Simulation summary

formula; symmetry; case; measured; functional; volume [Å³/atom]
alpha-CsCl; Pm-3m; at 6 GPa; CsCl (Pm-3m) at ambient pressure: volume = 34.84 Å³/atom (diffraction); PET-OMAD-S (machine-learned potential); 27.5
cubic trivanadium silicide; -; -; volume = 13.30 Å³/atom (diffraction); LDA; 12.3
silicon carbide; P3m1; -; SiC (24-layer polytype, R3m): volume = 10.37 Å³/atom (diffraction); Tersoff (force field); 10.5
B2 cobalt aluminide; -; +0.75% uniaxial deformation along [110]; -; BLYP; 12.0
rock-salt HfN; Fm-3m; -; volume = 11.53 Å³/atom (diffraction); RPBE; 11.9
matlockite-type BaFBr; P4/nmm; -; volume = 25.20 Å³/atom (diffraction); PET-OMAD-S (machine-learned potential); 24.6
InCu2Au; P3m1; -; -; r²SCAN; 16.1
antifluorite Na2S; Fm-3m; -1% biaxial strain in the (001) plane; unstrained Na2S (Fm-3m): volume = 23.39 Å³/atom (diffraction); r2SCAN+D4; 22.3
LiBGeSe4; I-4; -; -; LDA; 21.9
lithium cyanamide; I4/mmm; +1% uniaxial deformation along [001]; unstrained Li2CN2 (I4/mmm): volume = 11.78 Å³/atom (diffraction); r²SCAN; 11.6
gamma-CuTi; P4/nmm; under an applied pressure of 3 GPa; CuTi (P4/nmm) at ambient pressure: volume = 14.22 Å³/atom (diffraction); EAM (force field); 14.5
AlB2-type tantalum diboride; P6/mmm; -; volume = 8.93 Å³/atom (diffraction); PET-OMAD-S (machine-learned potential); 9.0